At the DFT (PBEsol) level, WC-type NbN (P-6m2) (+1% biaxial strain in the (11-20) plane) (remark: without LO-TO splitting) shows a top zone-centre optical mode of 522 cm⁻¹.
According to DFT (PBEsol), AlB2-type vanadium diboride (P6/mmm, #191) (remark: without LO-TO splitting) has a top zone-centre optical mode of 945 cm⁻¹.
At the DFT (PBEsol) level, SrGaSnH (P3m1) (+0.8% biaxial strain in the (0001) plane) (remark: without LO-TO splitting) shows a top zone-centre optical mode of 1194 cm⁻¹.
According to DFT (PBEsol), β-cristobalite silicon(IV) oxide (I4̄2d, #122) (remark: without LO-TO splitting) has a top zone-centre optical mode of 1093 cm⁻¹. In the lab, SiO2 (rutile (stishovite), P42/mnm) shows a highest zone-centre phonon of 967 cm⁻¹ (Raman scattering).
At the DFT-LDA level, cadmium(II) telluride (CdTe) (remark: without LO-TO splitting) shows a top zone-centre optical mode of 148 cm⁻¹. Measurements on it find a highest zone-centre phonon of 141 cm⁻¹ (Raman scattering).
According to WC, NaNGeO (R3m) (remark: without LO-TO splitting) has a top zone-centre optical mode of 1023 cm⁻¹.
At the PET-OMat-S (machine-learned potential) level, Al₄PAs₃ (R3m, #160) (remark: without LO-TO splitting) shows a top zone-centre optical mode of 427 cm⁻¹.
At the DFT (PBEsol) level, cubic strontium difluoride (remark: without LO-TO splitting) shows a top zone-centre optical mode of 283 cm⁻¹. In experiments on SrF2 (Fm-3m), the highest zone-centre phonon is 383 cm⁻¹ (fluorite, 300 K).
According to DFT (PBEsol), Ti (P6/mmm) (remark: without LO-TO splitting) has a top zone-centre optical mode of 224 cm⁻¹.
According to DFT (PBEsol), plumbous chloride (PbCl₂) (Fm3̄m, #225) (remark: without LO-TO splitting) has a top zone-centre optical mode of 177 cm⁻¹.
According to PET-OMAD-S (machine-learned potential), osmium(IV) oxide (OsO₂) (P4₂/mnm, #136) (remark: without LO-TO splitting) has a top zone-centre optical mode of 730 cm⁻¹. In experiments on it, the highest zone-centre phonon is 726 cm⁻¹ (single crystal, polarized Raman).
At the PET-OMAD-S (machine-learned potential) level, rhombohedral tetraaluminium tricarbide (pressure: 15 GPa) (remark: without LO-TO splitting) shows a top zone-centre optical mode of 927 cm⁻¹. When Al4C3 (R-3m) at ambient pressure is measured, the highest zone-centre phonon is 864.4 cm⁻¹ (powder, Raman).
According to MACE-MPA-0 (machine-learned potential), Nb₂WCN₂ (P6̄m2, #187) (remark: without LO-TO splitting) has a top zone-centre optical mode of 567 cm⁻¹.
According to PBE+D4, B2 MgAg (remark: without LO-TO splitting) has a top zone-centre optical mode of 209 cm⁻¹.
According to vdW-DF-C09, Al₂NP (R3m, #160) (remark: without LO-TO splitting) has a top zone-centre optical mode of 633 cm⁻¹.
According to DFT (PBEsol), L12 LuAl₃ (Pm3̄m, #221) (remark: without LO-TO splitting) has a top zone-centre optical mode of 291 cm⁻¹.
At the PET-OMat-S (machine-learned potential) level, InAl₂P₂As (P3m1, #156) (remark: without LO-TO splitting) shows a top zone-centre optical mode of 426 cm⁻¹.
According to DFT (PBEsol), RuMg (P6̄m2, #187) (remark: without LO-TO splitting) has a top zone-centre optical mode of 328 cm⁻¹.
According to DFT (PBEsol), rock-salt ZrC (Fm-3m) (at 16 GPa) (remark: without LO-TO splitting) has a top zone-centre optical mode of 494 cm⁻¹. In the lab, ZrC (Fm-3m) at ambient pressure shows a zone-centre TO phonon of 13 THz, or 434 cm⁻¹ (zone-centre optical mode, TO and LO not distinguished).
At the DFT (PBEsol) level, hexagonal dilithium peroxide (P6₃/mmc, #194) (ε_biax = +3% in the (112̄0) plane) (remark: without LO-TO splitting) shows a top zone-centre optical mode of 816 cm⁻¹. When unstrained LiO (P63/mmc) is measured, the highest zone-centre phonon is 790 cm⁻¹ (powder, Raman).
At the DFT-LDA level, InBN₂ (P4̄m2, #115) (remark: without LO-TO splitting) shows a top zone-centre optical mode of 898 cm⁻¹.
According to PET-OMAD-S (machine-learned potential), HfTaCN (P4/mmm) (remark: without LO-TO splitting) has a top zone-centre optical mode of 606 cm⁻¹.
According to PET-OMAD-S (machine-learned potential), wurtzite magnesium selenide (remark: without LO-TO splitting) has a top zone-centre optical mode of 284 cm⁻¹.
According to DFT (PBEsol), Pt₂Ga₃ (P3̄m1, #164) (remark: without LO-TO splitting) has a top zone-centre optical mode of 223 cm⁻¹.